Calculations on CrVO4-type VPO4 with r2SCAN+U yield a largest atom-resolved magnetic moment of 1.52 Bohr magnetons, a saturation magnetisation μ_0M_s of 0.00 T and a ferromagnetic stabilization energy relative to the lowest competing magnetic order of -22 meV per magnetic atom. In experiments on it, the ordered moment is 0.8 μB (for V, at 2 K, by neutron diffraction, on a powder).
Calculations on the silver vanadium iodide AgVI3 (space group Pnma) with r2SCAN yield a volume of 34.3 Å^3/atom.
Calculations on NaPd3H2 (space group Cmmm) with r2SCAN yield a G of 35 GPa and a Young's modulus E of 96 GPa.
With r2SCAN, we obtain for the Li-Pd-Al compound Li4PdAl3 (space group P-4m2) a volume of 14.9 Å^3/atom.
With r2SCAN, we obtain for Th3AsN3(10-11) surface (space group R-3) a γ_surf of 0.98 J/m².
With r2SCAN, we obtain for tistarite (Ti2O3) a G of 97 GPa and a Young's modulus E of 255 GPa. Measurements on Ti2O3 (R-3c) find a shear modulus of 94.5 GPa.
Calculations on the magnesium zirconium nitride MgZrN2 (space group I41/amd) with r2SCAN yield a G of 143 GPa and a Young's modulus E of 345 GPa.
Calculations on AcAgBi2 (space group P4/nmm) with the RPA on the bulk modulus (on r2SCAN's orbitals) yield a B_RPA of 57.8 GPa.
Calculations on the cobalt gallium germanide Co3Ga2Ge2 (space group Immm) (u: 10.0, j: 1.13, double counting: fixed, bands: pbesol, kelvin: 768) with PBEsol+DMFT at 768 K with U = 10 eV, J = 1.13 eV and a fixed double counting, paramagnetic yield a paramagnetic DMFT band gap of 0.0 eV, a DMFT mass enhancement of 1.61, a DMFT Sommerfeld coefficient Cel/T per formula unit of 13.5 mJ/(mol K²), a largest persistent on-site moment along one axis in the paramagnetic DMFT solution of 0.37 Bohr magnetons and a largest equal-time local moment along one axis in DMFT of 1.429 Bohr magnetons.
Calculations on the Ti-Fe compound Ti5Fe3 (space group Im-3m) with r2SCAN yield a magnetic moment of 0.16 μ_B/atom.
With AMSET (on r2SCAN's bands), we obtain for InAl4Sb5 (space group I-4) (light: sun, lifetime: 1, gap: HSE06, bands: semilocal) a μe in the photovoltaic cell of 488.1 cm²/Vs and a hole drift mobility in the PV cell of 364.3 cm²/Vs.
With PBEsol, we obtain for the Fe-Co-Ga compound Fe3Co4Ga (space group P4/mmm) an incompressibility of 212 GPa.